Computed values

bismuth thiobromide (P21/m) by r2SCAN+D3(BJ) → theoretical smallest direct gap 2.167 eV; vs measured: BiSBr (Pnma): smallest direct gap = 1.97 eV (nanostructure, diffuse reflectance)
SSe3Sn2Zn2 (R3m) by evGW@r2SCAN → theoretical smallest direct gap 1.645 eV
CaMg2Te3 (Immm) by N12-SX → theoretical smallest direct gap 2.345 eV
AlInN7Sc5 (R3m) by DFT-HSE06 → theoretical smallest direct gap 2.503 eV, hole mass (harmonic mean over directions) 0.595 m_e
Al2InN4Sc (P-4m2), (100) biaxial strain, ε∥ = +2.4%, ε⊥ = 0 by DFT (LDA) → theoretical smallest direct gap 1.670 eV
NaBSiS4 (I-4) by DFT (LDA) → theoretical smallest direct gap 3.353 eV
InSb3SeTe5 (R3m) by r2SCAN+D3(BJ) → theoretical smallest direct gap 0.345 eV
CsLi2O4RbZn2 (C222), +2% [001] uniaxial strain, lateral dimensions fixed by DSH → theoretical smallest direct gap 5.724 eV
Al3As3In2P2 (Imm2) by DFT-HSE06 → theoretical smallest direct gap 1.896 eV
half-Heusler BiCoZr, +2% [110] uniaxial strain, lateral dimensions fixed by DFT-HSE06 → theoretical smallest direct gap 2.264 eV
Cd2Hg2S5Zn (R3m), +1.5% equibiaxial strain in (0001) by MN12-L → theoretical smallest direct gap 0.365 eV
barium diazide (Fddd) by DFT-PBEsol → theoretical smallest direct gap 3.782 eV